DFT results

S3Se5W4 [Pm], ε_biax = -0.8% in the (001) plane by r2SCAN+D3(BJ) => calculated band gap 1.1 eV
O3PdSr2 [Immm] by HSE06 => calculated band gap 2.0 eV
Cd3SSe5Zn3 [P3m1] by PBEsol => cell volume per atom 25 Å³/atom
Au5YS4 [P-1] by HSE06 => calculated band gap 1.2 eV
Ge3N4O2Si [P1], ε_biax = +3% in the (001) plane by evGW@r2SCAN => calculated band gap 5.8 eV
CCl2OS [P21/c] by DD-r2SCANH+SOC => calculated direct band gap 5.871 eV
NbSn2Se6 [C2/m], at 2 GPa by LAK => D(E) averaged from about 0.2 eV below to about 0.2 eV above E_F 0.190 states/eV per atom
Zr2ScCo3 [Immm] by r2SCAN => density ρ 7.164 g/cm3, mean NN distance 2.609 Å, a 3.136 Å, unit-cell edge length b 4.173 Å, unit-cell parameter c 14.32 Å, average distance from the Co site to its first coordination shell 2.809 Å
CrKO8S2 [P-3] by WC => net magnetic moment μ 0.2 μB per atom; vs experiment: saturation moment per atom 0.25 μB (powder, 1.8 K, magnetisation against field)
CCoScSi [Pmc2_1] by MACE-MPA-0 (machine-learned potential) (remark: without LO-TO splitting) => highest phonon wavenumber at q = 0 (without LO–TO splitting) 761 1/cm
In3Pt4Y2Zn [P-4m2] by r2SCAN => density ρ 11.00 g/cm3, mean NN distance 2.749 Å, a 4.081 Å, unit-cell parameter c 12.39 Å, average distance from the In site to its first coordination shell 2.731 Å
Ag4BiPt4 [I4/mmm] by HSE06 => D(E) averaged from about 0.2 eV below to about 0.2 eV above E_F 0.340 states/eV per atom